Computed values

Q: What does DFT-r2SCAN give for IrCoZn (I4mm)?
A: The D(E) averaged from about 0.4 eV below to about 0.4 eV above EF is 0.706 states/eV per atom, the spin polarisation of the electronic states near the Fermi level is -22.08 % and the maximum spin magnetic moment on a single atom is 1.818 μ_B.

Q: What does PBEsol+DMFT give for the CaMnFeSi2(100) surface (I-4m2) (film 5.8 angstroms in thickness)?
A: The largest paramagnetic-state d-shell local moment at long times is 3.214 μ_B and the max. instantaneous d moment is 3.409 μ_B.

Task: estimate the r2SCAN+D3(BJ)-ATM result for sulfur incorporated on the tellurium sublattice (next to 3 Na, 1 Sr and 2 Th) in Na2SrThTe4 (P2/m) (1/16 substitution) (remark: doubtful: it includes the strain energy of another functional's geometry).
Answer: energy of substitution -1.0 eV

Task: estimate the r2SCAN+rVV10 result for SnGe6Se3Te4 (Cm).
Answer: unit-cell edge length a 7.111 Å, length of lattice vector b 4.105 Å and length of lattice vector c 25.00 Å

Q: What does DFT-PBEsol give for selenium incorporated on the oxygen sublattice (site 1 of 3) in UO3 (P2_12_12_1) (1/24 substitution)?
A: The unit-cell edge length a is 5.199 Å, the length of lattice vector b is 5.562 Å, the length of lattice vector c is 7.567 Å, the mean dopant–nearest-neighbour distance is 2.591 Å and the atomic volume change ΔΩ/Ω0 is 3.631 %.

Task: estimate the r2SCAN+SOC result for ZrPdIn2 (Cmcm).
Answer: average volume per atom 20 Å³/atom

Task: estimate the r2SCAN+rVV10 result for Hf2TiNi (P4/mmm).
Answer: D(E) averaged from about 0.2 eV below to about 0.2 eV above EF 1.051 states/eV per atom and Fermi velocity averaged over the Fermi surface 2.749 10⁵ m/s

Task: estimate the DFT-HSE06 result for the (11-20) surface of Cu3Al4 (R-3m) (4.2 Å film) (remark: doubtful).
Answer: D(E) averaged from about 0.2 eV below to about 0.2 eV above EF 0.442 states/eV per atom

Task: estimate the DFT-HSE06 result for the Pd7InSb2(100) surface (I4/mmm) (film 4.0 angstroms in thickness) (remark: doubtful: it includes the strain energy of another functional's geometry).
Answer: surface formation energy 1.1 J m-2

Q: What does DFT-HSE06 give for TiCu5Ag3 (Imm2) (remark: doubtful: it includes the strain energy of another functional's geometry)?
A: The E_f is 0.1 eV/atom.

Task: estimate the EAM (force field) result for Ti2Co3Al (Cmmm).
Answer: wavenumber of the lowest-lying optical phonon at the Brillouin zone centre (negative if imaginary) -70.63 cm^-1

Q: What does DFT-r2SCAN give for the (101) surface of YbCuSb2 (P4/nmm) (11.7 Å film)?
A: The mean distance to the closest neighbouring atom is 2.774 Å, the z_max − z_min of the slab's atomic positions is 11.20 Å and the closest atom–atom distance is 2.492 Å.

Q: What does DFT-r2SCAN give for the Ag2Cu7(11-20) surface (R-3) (film 9.1 angstroms in thickness)?
A: The surface formation energy is 1.4 J m-2.

Task: estimate the DFT-HSE06 result for the BaV2F6(11-20) surface (P-31m) (film 11.0 angstroms in thickness) (remark: not the ground state).
Answer: net magnetic moment μ 0.7 μB per atom

Task: estimate the DFT-r2SCAN result for germanium incorporated on the oxygen sublattice (site 1 of 2) in trirutile-type MgTa2O6 (1/24 substitution).
Answer: calculated largest energy gap near the Fermi level 2.099 eV and calculated E_gap (HOMO-LUMO) 0.694 eV
In experiments on undoped MgTa2O6 (P42/mnm), the band gap is 4.28 eV (absorption edge in optical transmission).

Q: What does PET-OMat-S (machine-learned potential) give for Ca4Zn3In (I4/mmm)?
A: The Voigt–Reuss–Hill shear modulus is 22.28 GPa, the Hill-averaged Young's modulus is 54.11 GPa, the c11 is 65.24 GPa, the c12 is 7.20 GPa, the c13 is 21.32 GPa and the c33 is 53.93 GPa.